Calculated properties

[DFT (r2SCAN)] Ni2V (Cmcm): volume = 11 Å³/atom [lab value: Ni2V (Immm): volume = 11.57 Å³/atom (diffraction)]
[DFT (PBEsol)] Ba2Bi2O2S3 (C2/m), -2.25% biaxial strain in the (100) plane: volume = 23 Å³/atom
[hybrid DFT (HSE06)] AuNiYZn (R3m): volume = 18 Å³/atom
[DFT-LDA] AuInSb2 (P3m1): volume = 30 Å³/atom
[hybrid DFT (HSE06)] HfIrCoAl (F-43m): volume = 15 Å³/atom
[SCAN+rVV10] Al3Cu2Rh (Cmmm): volume = 13 Å³/atom
[DFT (PBEsol)] CdF4Rb2 (I4/mmm), +1.6% biaxial strain parallel to (001): volume = 20 Å³/atom
[vdW-DF2] BiSc3SeTe5 (Cm): volume = 34 Å³/atom
[HSE03+SOC] C2Mo3P2Ti (P3m1): volume = 12 Å³/atom
[DFT (PBEsol)] CoFe2Ni3 (P2/m): volume = 11 Å³/atom
[hybrid DFT (HSE06)] CoLa2NiSe6 (R-3): volume = 21 Å³/atom
[DFT-LDA] ordered ScAl0.5Ga0.5 (Fm-3m): volume = 18 Å³/atom
[GFN1-xTB (tight binding)] Ti4Se5 (I4/m): volume = 20 Å³/atom
[GAM] Ba3NiO4 (I4/mmm): volume = 18 Å³/atom
[HISS] ordered Sn0.5Ge0.2Si0.3 (R3m): volume = 27 Å³/atom
[AM05] AlAu2Zr (Fm-3m): volume = 18 Å³/atom